Simulation summary

formula, symmetry, case, experimental value, method, work function [eV]
(101) Nb4Co4Si7 surface, I4/mmm, terminated by Si (out of NbSi3) over Si, -, DFT-r2SCAN, 4.55
Sc6Mg2N, Fm-3m, "(110) surface, ending in 2 Sc over Sc2Mg2N", -, DFT-r2SCAN, 3.46
C40 TaSi2, P6422, "(10-10) surface, ending in half a plane of Si over Si", TaSi2 (P6222): work function 4.71 eV (298 K), DFT-r2SCAN, 4.58
4Hb-TaS2, P63/mmc, "(0001) surface, ending in S over Ta and S", TaS2 (P-3m1): work function 5.2 eV, r²SCAN+rVV10, 6.01